At the MACE-MPA-0+D3(BJ) (machine-learned potential) level, Al2PAs (P3m1) ((0001) in-plane biaxial strain of +0.75%) shows a volume of 21.6 Å^3/atom.
At the PBE level, Nb3Sn intermetallic (Pm-3m) shows a volume of 18.8 Å^3/atom. Experimentally, Nb3Sn (Pm-3n) has a volume of 18.64 Å³/atom (diffraction).
According to PBE, Nb4N (niobium nitride) (Pm-3m) (remark: doubtful: it includes the strain energy of another functional's geometry) has an E_f of -0.42 eV per atom.
According to PBE, VO2 (vanadium oxide) (P4_2/mnm) (using the SnO2 cell parameters) has a density of states N(E) averaged over approximately EF ± 0.2 eV of 1.065 states/eV per atom, a DOS spin polarization near EF of 100 % and a maximum atom-resolved spin moment of 1.067 Bohr magnetons.
According to r2SCAN+rVV10, GeHf3O8 (C2) (+3.38% shear strain between [001] and [010]) has a calculated smallest valence-to-conduction band gap at the same k-point of 4.946 eV.
According to PBEsol, Li2Cd2NAs (R3m) has a volume of 16.2 Å^3/atom.
According to PBE0@PBE, a 2D slab of AlBP2 has an electron affinity of 2.97 eV.
At the PBEsol level, Fe (I4/mmm) ((001) in-plane biaxial strain of -1%) shows a density of states N(E) averaged over approximately EF ± 0.4 eV of 1.270 states/eV per atom, a maximum atom-resolved spin moment of 1.273 Bohr magnetons, a strain energy of 3.651 meV per atom and an average in-plane stress (σxx + σyy)/2 (tensile > 0) of -5.706 GPa. Experiment gives unstrained Fe (γ (fcc)) an ordered moment of 0.7 μB (for Fe, precipitates in fcc copper, 1.5-4.6 K, neutron diffraction).
According to PET-OMat-S (machine-learned potential), FeCo5 intermetallic (P2/m) (strained +1.2% in shear between [010] and [001]) has a strain energy of 0.370 meV per atom and a shear stress component of 0.855 GPa.
At the LDA level, Ni3Cu3Sn2 intermetallic (Pm) ((001) in-plane biaxial strain of -3%) shows a calculated Eg of 0.00 eV.
According to r2SCAN+rVV10, W3MoS4Se4 (Pm) (+1.5% uniaxial strain along [010], other dimensions held) (remark: doubtful) has an average electron effective mass of 0.66 m0.
At the PBEsol level, GeHf2N4 (P21/m) shows a calculated Eg of 1.53 eV.
According to r2SCAN+D3(BJ), a 2D slab of PbP (lead phosphide) has an electron affinity of 4.72 eV.
According to PET-MAD-S 1.6 (machine-learned potential), rutile WO2 (P42/mnm) has a volume of 11.0 Å^3/atom. Measurements on WO2 (P21/c) find a volume of 11.09 Å³/atom (diffraction).
According to PET-MAD-S 1.6 (machine-learned potential), L10 PdZn (P4/mmm) (-0.8% uniaxial deformation along [001]) has a volume of 13.9 Å^3/atom. Experiment gives unstrained PdZn (P4/mmm) a volume of 14.06 Å³/atom (diffraction).
According to GW (G0W0@PBE), antifluorite Li2O ((111) in-plane biaxial strain of +1%) has a calculated Eg of 7.26 eV. In the lab, unstrained Li2O (Fm-3m) shows an optical gap of 6.6 eV (optical absorption).
According to PBEsol, Pb2HfTiO6 (P4mm) (-1% uniaxial strain along [001]) has a calculated Eg of 2.41 eV.
At the MACE-MPA-0 (machine-learned potential) level, La4Mn3RuSi4 (Pmm2) shows a lowest optical phonon frequency at Γ (imaginary shown as negative) of 64.89 cm⁻¹.
According to PW91, Sr2InVO6 (strontium indium vanadium oxide) (Fm-3m) (strained +0.75% in shear between [110] and [001]) has a directionally averaged hole effective mass (harmonic mean) of 1.233 m0.
At the PBEsol level, PbGeSi2O8 (Pm) (remark: doubtful: it includes the strain energy of another functional's geometry) shows an E_f of -1.90 eV per atom.
According to PBEsol, BaSi6N8 (Imm2) (strained +5.4% in shear between [001] and [010]) has an average electron effective mass of 1.04 m0.
According to SevenNet-l3i5 (machine-learned potential), PtCu3 (Pm-3m) has a compression modulus of 169 GPa.
According to MACE-MPA-0 (machine-learned potential), EuPbHfTiO6 (F-43m) has a volume of 13.3 Å^3/atom.
At the PET-OMat-S (machine-learned potential) level, BaMnGe2 (barium manganese germanide) (I4/mmm) shows an E_f of -0.23 eV per atom.
At the WC level, Ti4Sn2CN (P-3m1) shows an E_f of -1.08 eV per atom.
According to PBE, GeSb2SeTe3 (R3m) (+0.8% biaxial strain in the (0001) plane) (remark: doubtful) has a density of states N(E) averaged over approximately EF ± 0.2 eV of 0.273 states/eV per atom.
According to WC, GaAlInP3 (gallium aluminum indium phosphide) (P3m1) has a directionally averaged hole effective mass (harmonic mean) of 0.247 m0.
At the LDA level, Cu2InGaO4 (copper indium gallium oxide) (Imm2) shows a calculated smallest valence-to-conduction band gap at the same k-point of 0.657 eV.
According to rev-vdW-DF2, B2NP (P-6m2) (remark: doubtful) has a C44 of 9.14 GPa and a Voigt-Reuss-Hill Poisson ratio ν_VRH of 0.292.
According to HSEsol, K3Cl2I (P-6m2) (under 2 GPa) has a calculated smallest valence-to-conduction band gap at the same k-point of 4.509 eV.
At the revPBE level, ScInN2 (scandium indium nitride) (R-3m) (under 8 GPa) shows a calculated smallest valence-to-conduction band gap at the same k-point of 2.950 eV.
According to PBE+U, Li3MgV8O16 (lithium magnesium vanadium oxide) (Cm) has a volume of 10.9 Å^3/atom.